Computed values

| formula | space group | system | functional | result | measured |
|---|---|---|---|---|---|
| C14H14N4O6 | P-1 | - | rVV10 | computed lowest direct band-gap energy E_dir 1.856 eV | - |
| Ac2H4Se | R-3m | keeping the Ac2SH4 lattice | DFT (r2SCAN) | computed lowest direct band-gap energy E_dir 3.184 eV | - |
| potassium palladium magnesium chloride K2PdMg2Cl8 | C2/m | - | DFT (r2SCAN) | computed lowest direct band-gap energy E_dir 2.039 eV | - |
| magnesium cadmium sulfide MgCdS2 | P-3m1 | - | hybrid DFT (HSE06) | computed lowest direct band-gap energy E_dir 2.501 eV | - |
| Hf4SnS4Se6 | P3m1 | +3% uniaxial strain along [1-100] | hybrid DFT (HSE06) | computed lowest direct band-gap energy E_dir 1.674 eV | - |
| orthorhombic NaO3Ta | Pnma | - | HSE06@PBE | computed lowest direct band-gap energy E_dir 4.514 eV | band gap 4.1 eV (orthorhombic, direct) |
| FLa2NTe | C2/m | keeping the La2NSeF lattice | hybrid DFT (HSE06) | computed lowest direct band-gap energy E_dir 2.542 eV | - |
| Al4As5BiIn2 | P3m1 | -2.25% (0001) biaxial strain, out-of-plane dimension fixed | r2SCANh | computed lowest direct band-gap energy E_dir 0.832 eV | - |
| lanthanum cadmium platinum oxide La2CdPtO6 | R-3 | +2.4% axial strain in the [1-100] direction | evGW@r2SCAN | computed lowest direct band-gap energy E_dir 4.043 eV | - |
| CsAuS2O8 | P-1 | - | GW (G0W0@HSE06) | computed lowest direct band-gap energy E_dir 5.683 eV | - |
| β-Br3CsPb | - | -1% axial strain in the [001] direction | hybrid DFT (HSE06) | computed lowest direct band-gap energy E_dir 2.522 eV; directionally averaged hole effective mass (harmonic mean) 0.220 m₀; total energy per atom referenced to zero strain 0.548 meV atom⁻¹; σ (uniaxial, tension positive) -0.414 GPa | unstrained Br3CsPb (Pnma): hole mass 0.24 m_e (single crystal, angle-resolved photoelectron spectroscopy) |
| Sn2Ge2SeTe3 | Cm | - | DFT (r2SCAN) | computed lowest direct band-gap energy E_dir 0.612 eV | - |
| Cs2NaBi | P63/mmc | - | r2SCAN+D4 | computed lowest direct band-gap energy E_dir 0.500 eV | - |
| α-GeTe | R3m | +1.5% shear strain between [1-100] and [11-20] | AM05 | computed lowest direct band-gap energy E_dir 0.678 eV | - |
| SbSe2 | C2/m | - | HSE06+D3 | computed lowest direct band-gap energy E_dir 1.423 eV | - |
| barium zinc tungsten oxide Ba2ZnWO6 | Fm-3m | - | hybrid DFT (HSE06) | computed lowest direct band-gap energy E_dir 4.146 eV | - |